At the r2SCAN meta-GGA level, Rh4As4SeS3 [#146] shows a directionally averaged hole effective mass (harmonic mean) of 0.414 m₀, a maximum phonon frequency at Γ (simulation cell) of 371.9 cm^-1 and a ΔH_mix relative to RhAsS (P213) and RhAsSe (P213) of 9.314 meV per atom.
At the MACE-MPA-0 (machine-learned potential) level, W2Nb2GeSi7 [P4mm] shows a C44 of 145.0 GPa, a VRH Poisson's ratio of 0.233, a polycrystalline longitudinal elastic wave velocity v_l of 7.257 km/s, a transverse wave speed c_T in a polycrystalline solid of 4.284 km/s and a Debye temperature derived from elastic moduli of 582.8 K.
At the r2SCAN meta-GGA level, Cs3RbN6Cl2 [P4] shows an average electron effective mass of 0.79 m₀.
At the r2SCAN+rVV10 level, TaWV2S8 [#156] shows an electronic DOS in a window of about ±0.4 eV centered on the Fermi energy of 0.263 states/eV per atom, a near-E_F spin polarization of -35.24 % and a maximum local spin moment of 1.029 Bohr magnetons.
At the DFT (PBEsol) level, HfTeH2 [#160] shows a V/N of 13.3 A^3/atom.
According to PET-OMat-S (machine-learned potential), Be2Zn2S3Se [Pm] has a V/N of 17.9 A^3/atom.
At the HSE06 hybrid DFT level, IrPtRu2Ni4Si4 [#107] shows a net magnetization of 0.34 Bohr magnetons per atom.
According to r2SCAN meta-GGA, K3In2GaO6 [#12] has a V/N of 13.7 A^3/atom.
At the DFT (PBEsol) level, MgAu2Se4 [#88] shows a bulk elastic modulus of 62 GPa.
At the PET-OMat-S (machine-learned potential) level, ZrAuZnSn [#47] shows a V/N of 19.4 A^3/atom.
At the r2SCAN meta-GGA level, Y2Sc2CAs2 [#139] (on the lattice of Y2Sc2CSb2) shows a mean distance to the closest neighbouring atom of 2.573 angstrom and an average distance from the As site to its 9 nearest neighbors of 3.147 angstrom.
According to MACE-MPA-0 (machine-learned potential), Rb4HI2Cl [#65] has a bulk elastic modulus of 11 GPa.
According to r2SCAN+rVV10, Sn3S4Te2 [P-3m1] has an electronic DOS in a window of about ±0.2 eV centered on the Fermi energy of 0.246 states/eV per atom, a Hill-averaged shear modulus G_H of 13.87 GPa, a Hill-averaged Young's modulus of 36.20 GPa, a C11 of 84.35 GPa, a C12 of 40.86 GPa and a C13 of 13.39 GPa.
At the PBEsol+D3(BJ) level, KLaIn2I6 [#146] (remark: doubtful: it includes the strain energy of another functional's geometry) shows a formation energy from the elements of -1.31 eV/atom.
According to PET-MAD-S 1.6 (machine-learned potential), Hg3In3As2PSe3 [#8] (+4.5% biaxial strain in the (010) plane, other dimensions held) (remark: without LO-TO splitting) has a maximum zone-center phonon frequency (no LO-TO splitting) of 282 cm^-1.
According to MACE-MPA-0 (machine-learned potential), MgIn3Ga2O8 [Imm2] has a Hill-averaged shear modulus G_H of 55.30 GPa, a Hill-averaged Young's modulus of 145.3 GPa, a maximum phonon frequency at Γ (simulation cell) of 548.6 cm^-1, a ΔH_mix relative to MgGa5O8 (F-43m) and MgIn5O8 (F-43m) of 14.26 meV per atom, a VRH Poisson's ratio of 0.314 and a polycrystalline longitudinal elastic wave velocity v_l of 5.838 km/s.
At the optB88-vdW level, Li3MoO3F3 [#146] shows a formation energy from the elements of -2.81 eV/atom.
At the HSEsol level, Zr3Rh2PdAl3 [P-62m] shows a calculated band gap of 0.00 eV.
According to SevenNet-0 (machine-learned potential), MgCdZn2Te4 [P-42m] has a C44 of 16.38 GPa, a VRH Poisson's ratio of 0.355, a polycrystalline longitudinal elastic wave velocity v_l of 3.285 km/s, a transverse wave speed c_T in a polycrystalline solid of 1.558 km/s and a Debye temperature derived from elastic moduli of 163.8 K.
According to r2SCAN meta-GGA, zinc metagermanate [#2] (on the lattice of ZnTiO3) has an ε_s of 14.9.
At the r2SCAN meta-GGA level, Ba2Sr2Ag4Sb3As [#8] shows a calculated band gap of 0.25 eV.
According to PET-OMAD-S (machine-learned potential), ruthenium monoboride [#194] has a formation energy from the elements of -0.25 eV/atom.
According to DFT (PBEsol), Na3Li3H4At2 [C222] (remark: doubtful) has an average electron effective mass of 0.39 m₀.
At the HSE12s level, hexagonal Pd2Ge shows a frequency of the lowest Γ-point optical mode (negative values denote imaginary frequencies) of 55.40 cm^-1.
At the SevenNet-l3i5 (machine-learned potential) level, Ba2MnTeO6 [#225] (remark: not the ground state; without LO-TO splitting) shows a maximum zone-center phonon frequency (no LO-TO splitting) of 631 cm^-1.
At the r2SCAN meta-GGA level, dicalcium silicate [#70] (remark: without LO-TO splitting) shows a maximum zone-center phonon frequency (no LO-TO splitting) of 930 cm^-1.
According to DFT (PBEsol), Cd2SnS2Te [#156] has a formation energy from the elements of -0.41 eV/atom.
At the HSE06 hybrid DFT level, HfFeIrIn [#216] shows a formation energy from the elements of -0.34 eV/atom.
According to TASK, MgCd3HgS5 [#160] has a calculated E_g (direct) of 1.810 eV.
As measured, Ru (P63/mmc) has a C33 of 640.5 GPa, a C44 of 181 GPa (hcp, 300 K), a Poisson's ratio of 0.25 (hcp), a longitudinal speed of sound of 6.534 km/s (298 K), a transverse speed of sound of 3.93 km/s (single crystal, 295 K) and a Debye temperature of 600 K (hexagonal). At the DFT (PBEsol) level, hexagonal close-packed ruthenium shows a C33 of 697.0 GPa, a C44 of 204.6 GPa, a VRH Poisson's ratio of 0.247, a polycrystalline longitudinal elastic wave velocity v_l of 7.099 km/s, a transverse wave speed c_T in a polycrystalline solid of 4.115 km/s and a Debye temperature derived from elastic moduli of 573.6 K.
At the DFT (PBEsol) level, LaPt4Ag [#216] shows a bulk elastic modulus of 181 GPa.
At the MACE-MPA-0 (machine-learned potential) level, V4Cr [#166] shows a Hill-averaged shear modulus G_H of 52.36 GPa, a Hill-averaged Young's modulus of 145.5 GPa, a C11 of 282.4 GPa, a C12 of 175.1 GPa, a C13 of 195.0 GPa and a C33 of 278.5 GPa.